Computed values

Calculations on Ge1 S2 Se6 Sn3 (P3m1) with HSE06+D3(BJ) yield a calculated minimum direct band gap of 1.101 eV.
Calculations on B2 Ge1 Mg1 N4 (I-42m) with DFT-LDA yield a calculated minimum direct band gap of 3.092 eV.
With RS-DDH, we obtain for Al1 P1 (P4_2/mnm) (+1% (100) biaxial strain) a calculated minimum direct band gap of 2.436 eV. Experimentally, unstrained Al1 P1 (zincblende, F-43m) has a smallest direct gap of 3.62 eV (300 K, excitonic gap, photoluminescence).
Calculations on O4 Ta1 Y1 (P2/c) (same cell size and shape as LaTaO4) with HSE06 hybrid DFT yield a calculated minimum direct band gap of 5.863 eV. When unstrained O4 Ta1 Y1 (C2/c) is measured, the band gap is 5.0 eV (transmittance).
Calculations on B5N4P (I-4m2) with GFN1-xTB (tight binding) yield a calculated minimum direct band gap of 3.774 eV.
Calculations on Au1 I2 Li4 N1 (Immm) with HSE06 hybrid DFT yield a calculated minimum direct band gap of 2.099 eV.
With r2SCAN+rVV10, we obtain for h-BN (-1.2% (0001) biaxial strain) a calculated minimum direct band gap of 5.273 eV. As measured, BN (hexagonal (layered), P63/mmc) has a smallest direct gap of 6.42 eV (film, 300 K, photocurrent excitation spectroscopy).
Calculations on Al2 Bi1 La1 O6 (R3) with CAM-B3LYP+SOC yield a calculated minimum direct band gap of 7.059 eV.
With WC, we obtain for ZrO2 (P42/nmc) (at 20 GPa) a calculated minimum direct band gap of 4.140 eV. As measured, ZrO2 (tetragonal, P42/nmc) has a smallest direct gap of 5.87 eV (film, nanostructure, 5 nm layers in Al2O3 nanolaminate, Al2O3 absorption subtracted, optical transmission and reflection).
With HSEsol, we obtain for Cd2 Pb1 Se1 Te2 (Cm) a calculated minimum direct band gap of 2.077 eV.
With HSE06 hybrid DFT, we obtain for Al1 S1 Sc1 Se3 Zn1 (P1) a calculated minimum direct band gap of 3.491 eV.
With HSE06 hybrid DFT, we obtain for Be1 Se4 Zn3 (Pm) a calculated minimum direct band gap of 2.924 eV.
Calculations on Cd4 Mg1 Se2 Te3 (I-4m2) with MS-B86bl yield a calculated minimum direct band gap of 1.000 eV.
Calculations on BeZn3S4 (P-43m) with DFT (PBEsol) yield a calculated minimum direct band gap of 2.775 eV.
Calculations on ordered Mg0.5Cd0.5O (R3m) (+1.2% (0001) biaxial strain) with B1WC yield a calculated minimum direct band gap of 1.991 eV.
With DFT-LDA, we obtain for N2 Si1 Zn1 (I-42d) a calculated minimum direct band gap of 3.363 eV.
With AM05, we obtain for Au2 Ca1 S1 Si1 Te3 (Cm) a calculated minimum direct band gap of 0.579 eV.
Calculations on defect chalcopyrite CdAl2Te4 with N12 yield a calculated minimum direct band gap of 1.729 eV.
Calculations on chalcopyrite ZnGeP2 with HSE06 hybrid DFT yield a calculated minimum direct band gap of 2.065 eV. When it is measured, the smallest direct gap is 2.37 eV (chalcopyrite, 298 K).
Calculations on ordered MoSe0.25Te1.75 (Cm) with TASK yield a calculated minimum direct band gap of 1.029 eV.
Calculations on As1 Cu1 Rb5 Sb1 (R3m) with HSE06 hybrid DFT yield a calculated minimum direct band gap of 1.352 eV.
With r2SCAN meta-GGA, we obtain for Al1 As1 Ga1 N1 (Pmc2_1) a calculated minimum direct band gap of 0.420 eV.
Calculations on As3 I4 P1 Te4 (P3m1) (ε = +2.4% along [1-100], all other strain components zero) with HSE06+D3(BJ) yield a calculated minimum direct band gap of 1.446 eV.
With HSE06 hybrid DFT, we obtain for K1 Rb1 Se1 Te1 (P3m1) a calculated minimum direct band gap of 1.910 eV.
Calculations on H1 In1 Si1 Sr1 (P3m1) with B3PW91 yield a calculated minimum direct band gap of 2.134 eV.
With evGW0@PBEsol, we obtain for chalcopyrite GaP0.5As0.5 a calculated minimum direct band gap of 2.021 eV. When GaP0.5As0.5 (alloy, F-43m) is measured, the smallest direct gap is 2.04 eV (polycrystal, 1e+17 carriers per cm³, 300 K, electroreflectance).
Calculations on Cs2 Li3 Na1 Rb2 S4 (Fmm2) with HSE06 hybrid DFT yield a calculated minimum direct band gap of 3.728 eV.
Calculations on Cd2 Hg1 Mg1 Se1 Te3 (Cm) with HISS+SOC yield a calculated minimum direct band gap of 1.307 eV.
With HSE06 hybrid DFT, we obtain for ZnGeN2 (R-3m) a calculated minimum direct band gap of 2.456 eV and a harmonic mean of the directional hole effective masses of 0.596 m_0. As measured, ZnGeN2 (Pna21) has a band gap of 3.2 eV.
Calculations on Ag1 Ca2 I1 O6 (R3) with evGW0@r2SCAN yield a calculated minimum direct band gap of 3.914 eV.
Calculations on Au1 Cu1 Ga2 O4 (P-6m2) (under an applied pressure of 8 GPa) with WC yield a calculated minimum direct band gap of 1.609 eV.
Calculations on Mg2BeCd3Te6 (P3m1) with TASK yield a calculated minimum direct band gap of 2.421 eV.